First-principles data

DFT (LDA) run on trigonal Te (space group P3_221, #154), uniaxially strained by -4.5% along [1-100] (remark: without LO-TO splitting) finished: highest phonon wavenumber at q = 0 (without LO–TO splitting) = 126 1/cm; vs experiment: unstrained Te (P3221): highest zone-centre phonon 141 cm⁻¹ (Raman at room temperature)
DFT-PBE run on Ga3B2As4Sb (space group R3m, #160), +2% equibiaxial strain in (0001) finished: cell volume per atom = 21.5 Å³/atom